First-principles data

When rhombohedral GaTaN₂ (gallium tantalum nitride) [R3m, No. 160] is calculated with HSE, the theoretical minimum direct band gap is 1.67 eV and the theoretical energy gap including spin-orbit interaction is 0.58 eV.
When the (101) surface of TiVGa6 [P4/mmm] is calculated with r2SCAN+rVV10, the surface formation energy is 1.56 J m⁻².
When cubic intermetallic Ir₃Sn₇ [Im-3m, No. 229] is calculated with r²SCAN, the volume per atom is 20.9 Å³/atom. In the lab, it shows a volume of 20.45 Å³/atom (diffraction).
When BiSbO3 [P21/c] is calculated with r2SCANh, the formation energy from the elements is -1.30 eV atom⁻¹.
We ran HSE on Zn2PI [I-42d] and found that its theoretical minimum direct band gap is 2.74 eV, its theoretical energy gap including spin-orbit interaction is 2.58 eV, its density ρ is 4.56 g/cm3 and its signed distance to the hull of all other phases (positive above) is -12 meV per atom.
When tetragonal KSr₂Cr₄P₄ (potassium strontium chromium phosphide) [I4mm, No. 107] is calculated with r2SCAN+rVV10, the density ρ is 3.66 g/cm3, the signed distance to the hull of all other phases (positive above) is 15 meV per atom, the energy of cohesion is 3.79 eV atom⁻¹ and the Fermi-level density of states is 0.50 per eV per atom.
When orthorhombic SnSi₂S₆ [Fdd2, No. 43] is calculated with r2SCAN+rVV10, the density ρ is 2.70 g/cm3, the signed distance to the hull of all other phases (positive above) is 35 meV per atom and the energy of cohesion is 4.15 eV atom⁻¹.
We ran r²SCAN on the (0001) surface plane of hexagonal Re₃N (rhenium nitride) [P6₃/mmc, No. 194] and found that its E_vac − EF is 5.65 eV.